First-principles data

VCoAs in F-43m was studied in OFR2, where its mean atomic volume equals 14 Å³ per atom.

Within r2SCAN+rVV10, K2MnV2O7 in P42/mnm is found to have a mean atomic volume of 16 Å³ per atom.

Within HSE06, ScBN2 in R-3m is found to have a mean atomic volume of 12 Å³ per atom.

trigonal InGaHf₂N₂Cl₂ in P3̄ was studied in r2SCAN+rVV10, where its mean atomic volume equals 19 Å³ per atom.

Within r2SCAN+rVV10, hexagonal AlNbO₃ in P6̄m2 is found to have a mean atomic volume of 10 Å³ per atom.

orthorhombic TlSbTeO₆ in Imma was studied in r2SCAN+rVV10, where its mean atomic volume equals 14 Å³ per atom.

orthorhombic calcium peroxide in Immm was studied in r²SCAN, where its mean atomic volume equals 13 Å³ per atom.

Within GGA-PBEsol, cubic NaCd₁₂In in Fm3̄c is found to have a mean atomic volume of 23 Å³ per atom.

orthorhombic Ca₂PdH₄ in Pnma was studied in r²SCAN, where its mean atomic volume equals 12 Å³ per atom.

Within r²SCAN, tetragonal Li₂Ru₆Ag₅Ge₂Si₃ in P4/mmm is found to have a mean atomic volume of 14 Å³ per atom.

Within r²SCAN, rhombohedral InTa₂Se₄ in R3̄m is found to have a mean atomic volume of 24 Å³ per atom.

tetragonal CrGeRuO₆ in P4₂nm was studied in r2SCAN+U, where its mean atomic volume equals 10 Å³ per atom.

Within r²SCAN, cubic Sn₆GeO₈ in F4̄3m is found to have a mean atomic volume of 19 Å³ per atom.

Within r²SCAN, cubic Hf₆PtPb in Pm3̄ is found to have a mean atomic volume of 21 Å³ per atom.

trigonal CaGe₃Si₄ in P3̄m1 was studied in r²SCAN, where its mean atomic volume equals 22 Å³ per atom.

trigonal erbium oxyselenide in P3̄m1 was studied in r²SCAN, where its mean atomic volume equals 17 Å³ per atom. In the lab, Er2O2Se (P-3m1) shows a volume of 16.79 Å³/atom (diffraction).

Within r²SCAN, monoclinic MgVN₂ in P2/c is found to have a mean atomic volume of 9 Å³ per atom.

orthorhombic SnICl in Pmn2₁ was studied in rev-vdW-DF2, where its mean atomic volume equals 33 Å³ per atom.

Within r2SCAN+rVV10, monoclinic KNaGa₂Te₄ in C2/c is found to have a mean atomic volume of 33 Å³ per atom.

Within r²SCAN, rhombohedral Dy₃O₄F in R3̄m is found to have a mean atomic volume of 13 Å³ per atom.

Within r²SCAN, monoclinic Si₁₁As₇ in P2/m is found to have a mean atomic volume of 26 Å³ per atom.

Within HSE06, trigonal Y₃AgCuAuTe₆ in P3m1 is found to have a mean atomic volume of 31 Å³ per atom.

rhombohedral Ge₂AsTe in R3̄m was studied in r2SCAN+rVV10, where its mean atomic volume equals 22 Å³ per atom.

Within r2SCAN+rVV10, tetragonal NaFeAlH₆ in P4₂/mmc is found to have a mean atomic volume of 8 Å³ per atom.

cubic ZrNb₇ in Im3̄m was studied in r²SCAN, where its mean atomic volume equals 19 Å³ per atom.

Within HSE06, trigonal Mg₂ZnO₃ in P3̄m1 is found to have a mean atomic volume of 9 Å³ per atom.

RbNiGa4As2 in R-3m was studied in r²SCAN, where its mean atomic volume equals 21 Å³ per atom.

Within r²SCAN, tetragonal CsSrBi in P4/nmm is found to have a mean atomic volume of 51 Å³ per atom.

Within r2SCAN+rVV10, NaSbTe2 in Fd-3m is found to have a mean atomic volume of 31 Å³ per atom.

Within r2SCAN+U, monoclinic MgMnF₄ in P2/c is found to have a mean atomic volume of 12 Å³ per atom.

Pd2PtS3 in P42/mmc was studied in r²SCAN, where its mean atomic volume equals 19 Å³ per atom.

Within r²SCAN, tetragonal Bi₄WO₈Te in P4̄2m is found to have a mean atomic volume of 17 Å³ per atom.